We ran HSE06 on the point defect Sn$_\text{Li}$ in dilithium oxide (Li$_{2}$O) [Fm$\bar{3}$m] (dopant: Sn, 6.25%) and found that its calculated widest band gap in the vicinity of the Fermi level is 1.154 eV, its calculated ε(lowest unoccupied) − ε(highest occupied) is 1.035 eV, its net spin magnetisation per cell is 0.999 Bohr magnetons and its maximum local spin moment is 0.341 Bohr magnetons. Experiment gives undoped Li2O (Fm-3m) a band gap of 8.0 eV (single crystal).
When the neutral point defect Va$_\text{O}$ (site 9 of 10) in K$_{2}$Cr$_{3}$O$_{10}$ [P2$_{1}$/c] (60-atom simulation cell) is calculated with HSE06, the calculated widest band gap in the vicinity of the Fermi level is 3.417 eV and the calculated ε(lowest unoccupied) − ε(highest occupied) is 3.417 eV.
We ran HSE06 on the point defect Tl$_\text{In}$ (site 1 of 2) in YSc$_{2}$In$_{3}$Se$_{6}$ [C2/m] (on 1 of 9 sublattice sites) and found that its calculated widest band gap in the vicinity of the Fermi level is 0.825 eV and its calculated ε(lowest unoccupied) − ε(highest occupied) is 0.825 eV.
We ran DD-r2SCANH on the neutral point defect Cd$_\text{Zn}$ (site 1 of 4) in CdZn$_{4}$S$_{5}$ [Cm] (30-atom simulation cell) and found that its calculated widest band gap in the vicinity of the Fermi level is 3.427 eV and its calculated ε(lowest unoccupied) − ε(highest occupied) is 3.427 eV. Experimentally, CdZn4S5 (alloy, F-43m) has a band gap of 3.25 eV (film, 190 nm, optical absorption).
We ran HSE03 on the neutral point defect Va$_\text{Li}$ in a sheet of LiSnBr$_{3}$ (20-atom simulation cell) and found that its calculated widest band gap in the vicinity of the Fermi level is 2.116 eV, its calculated ε(lowest unoccupied) − ε(highest occupied) is 0.297 eV, its net spin magnetisation per cell is 1 Bohr magnetons and its maximum local spin moment is 0.266 Bohr magnetons.
We ran mBEEF on K$_{2}$NaInBr$_{4}$ [P2/m] and found that its calculated widest band gap in the vicinity of the Fermi level is 3.566 eV and its calculated ε(lowest unoccupied) − ε(highest occupied) is 3.566 eV.
We ran HSE06 on the neutral point defect Va$_\text{N}$ in PNO [I2$_{1}$2$_{1}$2$_{1}$] (48-atom simulation cell) and found that its calculated widest band gap in the vicinity of the Fermi level is 2.469 eV, its calculated ε(lowest unoccupied) − ε(highest occupied) is 1.818 eV, its net spin magnetisation per cell is 1 Bohr magnetons and its maximum local spin moment is 0.120 Bohr magnetons.
We ran RS-DDH+SOC on the neutral point defect Va$_\text{Se}$ (site 3 of 6) in HgZn$_{5}$Se$_{6}$ [P1] (24-atom simulation cell) and found that its calculated widest band gap in the vicinity of the Fermi level is 1.633 eV and its calculated ε(lowest unoccupied) − ε(highest occupied) is 1.633 eV.
When Ta$_{2}$NbSbO$_{10}$ [Cm] is calculated with r2SCAN, the calculated widest band gap in the vicinity of the Fermi level is 2.631 eV and the calculated ε(lowest unoccupied) − ε(highest occupied) is 2.631 eV.
When the point defect Zn$_\text{Ga}$ in gallium orthoniobate (GaNbO$_{4}$) [C2/m] (dopant: Zn, 25%) is calculated with HLE16, the calculated widest band gap in the vicinity of the Fermi level is 2.963 eV and the calculated ε(lowest unoccupied) − ε(highest occupied) is 0.464 eV.
We ran WC on the point defect Pb$_\text{Hf}$ in hafnium dioxide (HfO$_{2}$) [Pca2$_{1}$] (dopant: Pb, 25%) and found that its calculated widest band gap in the vicinity of the Fermi level is 1.932 eV and its calculated ε(lowest unoccupied) − ε(highest occupied) is 1.932 eV. In the lab, undoped HfO2 (monoclinic, P21/c) shows a band gap of 5.8 eV.
When Y substituting for Sb in rhombohedral Sb2Te3 [R-3m] (1 in 14) is calculated with CAM-B3LYP, the calculated widest band gap in the vicinity of the Fermi level is 2.698 eV and the calculated ε(lowest unoccupied) − ε(highest occupied) is 2.698 eV. Experiment gives undoped Sb2Te3 (rhombohedral, R-3m) a band gap of 0.3 eV.
We ran HSE06 on the neutral point defect Va$_\text{Ga}$ (next to 4 P) in Ga$_{8}$P$_{5}$Sb$_{3}$ [R3] (32-atom simulation cell) and found that its calculated widest band gap in the vicinity of the Fermi level is 0.389 eV and its calculated ε(lowest unoccupied) − ε(highest occupied) is 0.000 eV.
When a neutral Se interstitial in ZnInGaSe3Te [P1] (35-atom cell) is calculated with HSE06, the calculated widest band gap in the vicinity of the Fermi level is 1.883 eV and the calculated ε(lowest unoccupied) − ε(highest occupied) is 1.883 eV.
When the point defect Bi$_\text{Y}$ in scheelite-type yttrium vanadate (dopant: Bi, 12.5%) is calculated with HISS, the calculated widest band gap in the vicinity of the Fermi level is 4.616 eV and the calculated ε(lowest unoccupied) − ε(highest occupied) is 4.616 eV. In the lab, undoped YVO4 (I41/amd) shows a band gap of 3.5 eV (host of activated phosphor).
When the neutral point defect Va$_\text{O}$ (2-fold site) in rubidium difluoroiodate (RbIO$_{2}$F$_{2}$) [Pca2$_{1}$] (24-atom simulation cell) is calculated with TASK, the calculated widest band gap in the vicinity of the Fermi level is 3.814 eV and the calculated ε(lowest unoccupied) − ε(highest occupied) is 3.814 eV.